1. CoNiB in Aem2: PET-OMat-S (machine-learned potential) G_Hill 106.3 GPa, Hill-averaged Young's modulus 280.6 GPa, Poisson's ratio (Voigt–Reuss–Hill average) 0.320, longitudinal wave speed cL in a polycrystal 6.995 km s⁻¹, speed of sound (shear waves, polycrystal) 3.602 km s⁻¹, elastic Debye temperature θD 584.4 K
2. YSn3 in Cmcm, at a pressure of 2 GPa: PET-OMat-S (machine-learned potential) mean atomic volume 26.2 Å^3/atom
3. Rb2BaZn2S4 in C2/m: r²SCAN elastic Debye temperature θD 213.7 K
4. TaSn3Se8 in P-3m1: vdW-DF-cx DOS within ~0.4 eV of EF 0.225 states/eV per atom
5. Y2ZnSnO6 in C2/m, at a pressure of 5 GPa: r²SCAN lattice parameter along the a axis 9.678 Å, unit-cell edge length b 5.467 Å, unit-cell parameter c 5.442 Å, ρ 6.322 g cm⁻³, nearest-neighbor distance averaged over all atoms 2.059 Å, distance from yttrium to the closest atom in its first coordination shell 2.181 Å
6. CsAgCdSe2 in I-4m2, keeping the CsAgCdTe2 lattice: rev-vdW-DF2 computed band-gap energy 0.51 eV
7. Ru2Sn3Pb in Fmm2: HSE12 computed band-gap energy 0.00 eV
8. Pb4STe3 in P4/mmm, -1% uniaxial strain parallel to [001]: HSE06 computed Eg (direct) 0.589 eV, total energy per atom referenced to zero strain 1.331 meV atom⁻¹, uniaxial stress σ (positive in tension) -1.282 GPa
9. Ru2CoNiAl4 in P4/mmm: OFR2 DOS within ~0.2 eV of EF 0.495 states/eV per atom
10. Ta2W4Mo in R-3m, +1.2% uniaxial strain parallel to [0001]: EAM (force field) total energy per atom referenced to zero strain 2.294 meV atom⁻¹, uniaxial stress σ (positive in tension) 3.704 GPa
11. Fe2AlGe in Fmm2, FM ordering: BEEF-vdW (remark: doubtful: it includes the strain energy of another functional's geometry) formation enthalpy -0.18 eV/atom
12. CO2 in R-3c, at 0.5 GPa: HSE06+D3 computed band-gap energy 8.43 eV
13. Hf2Ge in I4/mcm, +1.6% biaxial strain parallel to (110): r²SCAN lattice parameter along the a axis 6.618 Å, unit-cell parameter c 5.379 Å, ρ 12.12 g cm⁻³, nearest-neighbor distance averaged over all atoms 2.789 Å, distance from hafnium to the closest atom in its first coordination shell 2.822 Å, maximum distance from Hf to its first-shell neighbors 3.583 Å; vs measured: unstrained Hf2Ge (I4/mcm): a = 6.596, c = 5.291 Å (polycrystal, X-ray powder diffraction)
14. AgCrTe2 in R-3m: PBEsol mean atomic volume 27.2 Å^3/atom
15. TiTaPt2AlCu3 in Pmm2: MACE-MPA-0 (machine-learned potential) (remark: without LO-TO splitting) ω_max(Γ) 313 cm⁻¹
16. NaVN2 in Fd-3m: PBEsol effective mass of electrons 0.25 m_0
17. AgBi3O6 in P2/m: PBEsol+U computed Eg (direct) 0.706 eV
18. NaAg3HfS4 in P-42m: r²SCAN total-energy difference E − E(ordered P-43m) 139.5 meV atom⁻¹
19. CdI2-type silicon disulfide: HSE12s computed band-gap energy 2.23 eV
20. MnPd5Bi in P4/mmm, parallel (FM) spin order: PBEsol largest atomic spin magnetic moment 3.867 μ_B, DOS within ~0.4 eV of EF 0.480 states/eV per atom, spin polarization near EF 22.97 %
21. Ag3Cu5 in Cm: EAM (force field) lowest zone-centre optic mode frequency (negative when imaginary) 50.81 cm⁻¹
22. MgAg2SiS2TeSe in Cc: WC (remark: doubtful: it includes the strain energy of another functional's geometry) formation enthalpy -0.30 eV/atom
23. Nb3CrC3 in R3m: MACE-MPA-0 (machine-learned potential) elastic stiffness constant C44 129.2 GPa, Poisson's ratio (Voigt–Reuss–Hill average) 0.311, longitudinal wave speed cL in a polycrystal 7.960 km s⁻¹, speed of sound (shear waves, polycrystal) 4.172 km s⁻¹, elastic Debye temperature θD 614.2 K
24. sodium niobium oxide (NaNbO3) in P4mm: r²SCAN formation enthalpy -2.78 eV/atom; vs measured: NaNbO3 (Pbcm): formation enthalpy = -1315.9 kJ/mol (298 K)
25. Pt2MnGa in Fm-3m, keeping the Ni2MnGa lattice: PBEsol computed band-gap energy 0.00 eV
26. Hf2MnSe3S3 in Cm: HSE06 computed band-gap energy 0.15 eV
27. Zn2WMoN4 in P-6m2: AM05 formation enthalpy -0.62 eV/atom
28. Ni6AgAl2 in Fmmm: HSE06 (remark: doubtful: it relaxed to a cell whose proportions differ from the given one's by over 8%) DOS within ~0.2 eV of EF 0.429 states/eV per atom
29. LiBGeO4 in I-4, -0.5% biaxial strain parallel to (110): PBEsol (remark: without LO-TO splitting) ω_max(Γ) 931 cm⁻¹
30. ZrTiSe6 in P-1: HISS computed Eg (direct) 1.376 eV
31. Zr2VAu in P4/mmm: PBEsol (remark: without LO-TO splitting) ω_max(Γ) 224 cm⁻¹
32. Ir3AgCu4 in Pmm2: LDA (remark: doubtful: it includes the strain energy of another functional's geometry) formation enthalpy 0.19 eV/atom